| compound | space group | system | lab value | theory | remark | result |
|---|---|---|---|---|---|---|
| orthorhombic perovskite BiInO3 | Pna2_1, No. 33 | (001) in-plane biaxial strain of +2.4% | - | r²SCAN+D4 | without LO-TO splitting | highest zone-center phonon 581 cm⁻¹ |
| ordered Cd0.5Hg0.5S | P-4m2, No. 115 | at 2 GPa | - | HSE06 | - | volume 24.9 Å³ per atom |
| SiSSe | Cmmm, No. 65 | - | - | PET-MAD-S 1.6+D3(BJ) (machine-learned potential) | - | volume 24.6 Å³ per atom |
| Ir3Ga2Al | P4/mmm, No. 123 | (001) in-plane biaxial strain of +1.5% | - | LDA | - | energy relative to the unstrained cell 7.063 meV/atom; mean in-plane stress, positive in tension 5.256 GPa |
| V2CAl | R-3m, No. 166 | in the V2CSn lattice | - | PBEsol | - | density of states within about 0.2 eV of the Fermi level 0.924 states/eV per atom; mean Fermi velocity 2.427 10⁵ m/s; Drude plasma energy (mean over directions) 3.762 eV; Drude plasma energy (in the basal plane) 3.691 eV; Drude plasma energy (along c) 3.899 eV; resistivity times mean free path, ρλ (mean over directions) 10.44 10⁻¹⁶ Ω m² |
| antiperovskite Mn3InN | Pm-3m, No. 221 | - | - | HSE06 | - | calculated band gap 0.00 eV |
| CeAg2In Heusler compound | - | - | a = 7.108 Å (L21 type (Heusler)) | PBEsol | - | lattice constant a 6.997 Å; density 9.127 g/cm³; mean distance to the nearest neighbour 3.030 Å |
| Pb3SSe2 | C2/m | - | - | r2SCAN | - | lattice constant a 22.45 Å; lattice constant b 4.321 Å; lattice constant c 7.482 Å; density 7.877 g/cm³; mean distance to the nearest neighbour 3.034 Å; β of the conventional cell 109.4 ° |
| NiAgC4N4 | Cmcm | - | - | BEEF-vdW | doubtful: it relaxed to a cell whose proportions differ from the given one's by over 8% | volume 18.6 Å³ per atom |
| HfSiSe4 | I4_1/amd, No. 141 | - | - | r2SCAN | without LO-TO splitting | highest zone-center phonon 470 cm⁻¹ |
| Li2TlPO4 | I-42m | - | - | LDA | - | electron effective mass 0.72 electron masses |
| NiAu2In4 | R-3m, No. 166 | in the PdAu2In4 lattice | - | r2SCAN | - | calculated band gap 0.00 eV |
| K3Cu3Sb2 | R-3m | - | - | LDA | doubtful | electron effective mass 0.30 electron masses |
| Hf2ZrRh | P4/mmm, No. 123 | - | - | rSCAN | - | density of states within about 0.2 eV of the Fermi level 0.907 states/eV per atom |
| Sr2Au | Fm-3m, No. 225 | - | - | PBEsol | - | bulk modulus 27 GPa |
| SrS3 | Aea2, No. 41 | in the BaS3 lattice | - | PBEsol | without LO-TO splitting | highest zone-center phonon 463 cm⁻¹ |
| Cs2Li4PSb | Pmm2 | - | - | HSEsol+SOC | - | calculated smallest direct gap 1.244 eV; hole mass (harmonic mean over directions) 0.397 m_e; shear modulus (Hill average) 11.67 GPa; Young's modulus (Hill average) 29.26 GPa; Poisson's ratio (Hill average) 0.253; longitudinal speed of sound in a polycrystal 3.232 km/s |
| CGeSi6 | Cm | - | - | PBEsol | - | lowest optical phonon at the zone centre (negative if imaginary) 87.95 cm⁻¹ |
| Ac2O3 | P-3m1, No. 164 | at 8 GPa | Ac2O3 (P-3m1) at ambient pressure: volume = 18.16 Å³/atom (diffraction) | r²SCAN+rVV10 | - | volume 16.9 Å³ per atom |
| CaZrSiGeO7 | P1, No. 1 | - | - | rigid-ion Morse (force field) | - | bulk modulus 155 GPa |
| Y2PdSn | Amm2, No. 38 | - | - | PBEsol | - | density of states within about 0.2 eV of the Fermi level 0.619 states/eV per atom; mean Fermi velocity 3.190 10⁵ m/s; shear modulus (Hill average) 30.80 GPa; Young's modulus (Hill average) 81.80 GPa; Drude plasma energy (mean over directions) 2.781 eV; resistivity times mean free path, ρλ (mean over directions) 24.29 10⁻¹⁶ Ω m² |
| Ba2Rh2Si | R-3m, No. 166 | in the Ba2Rh2Ga lattice | - | r2SCAN | - | mean distance to the nearest neighbour 2.768 Å; mean distance from the Si site to its 6 nearest neighbours 2.582 Å |
| HfPt2Ga | P6_3/mmc, No. 194 | in the TiPt2Ga lattice | - | optB88-vdW | - | density of states within about 0.2 eV of the Fermi level 0.429 states/eV per atom |
| HgPbS | P3m1, No. 156 | - | - | SCAN0 | - | calculated smallest direct gap 1.973 eV |